DFT results

1. strontium monoaluminate (space group P2₁): r²SCANh theoretical least direct gap 5.88 eV, density 3.58 g/cm³, energy above competing phases -7 meV/atom; vs lab value: optical gap 6.5 eV (onset of fundamental absorption in VUV spectra)
2. defect chalcopyrite CdAl2S4 (space group I-4): HSE06 hybrid DFT theoretical least direct gap 3.99 eV, theoretical band gap with spin-orbit coupling 3.91 eV, density 3.05 g/cm³, energy above competing phases -34 meV/atom; vs lab value: band gap 4.2 eV (tetragonal, approximate), density 3.04 g/cm³ (defect chalcopyrite, 298 K)
3. Mg₂Se₄Sn (space group Pnma): HSE06 hybrid DFT theoretical least direct gap 2.37 eV, theoretical band gap with spin-orbit coupling 2.24 eV
4. EuGd2BeO5 (space group P21/c): HSE06 hybrid DFT theoretical least direct gap 2.75 eV
5. CdInSbTe (space group R3m): HSE06 hybrid DFT theoretical least direct gap 0.81 eV, theoretical band gap with spin-orbit coupling 0.54 eV
6. Ge₃KP₃ (space group Pmc2₁): HSE06 hybrid DFT theoretical least direct gap 2.16 eV, theoretical band gap with spin-orbit coupling 1.85 eV
7. S₃SeSr₄ (space group C2/m): r²SCAN+rVV10 theoretical least direct gap 3.10 eV
8. zinc silicofluoride (space group R-3): HSE06 hybrid DFT theoretical least direct gap 8.85 eV
9. Ca3Se2Cl2 (space group R-3m): HSE06 hybrid DFT theoretical least direct gap 4.56 eV
10. clinobarylite (BaBe₂O₇Si₂): HSE06 hybrid DFT theoretical least direct gap 8.09 eV
11. β-moly disilicide: HSE06 hybrid DFT theoretical least direct gap 1.11 eV, theoretical band gap with spin-orbit coupling 0.53 eV
12. lithium copper vanadate (space group Imma): r2SCAN meta-GGA theoretical least direct gap 1.08 eV; vs lab value: optical gap 2.15 eV (single crystal, along b, ellipsometry on cooling)
13. N₃NaSi₂ (space group Cmc2₁): HSE06 hybrid DFT theoretical least direct gap 5.84 eV, density 3.19 g/cm³, energy above competing phases -126 meV/atom
14. BiAsS3 (space group Pnma): HSE06 hybrid DFT theoretical least direct gap 1.62 eV, theoretical band gap with spin-orbit coupling 1.52 eV
15. Co₂O₇Ra₃ (space group P2/c): HSE06 hybrid DFT theoretical least direct gap 1.35 eV
16. indium monoantimonide: r²SCAN+rVV10 theoretical least direct gap 0.11 eV; vs lab value: band gap 0.18 eV (sphalerite, at Γ)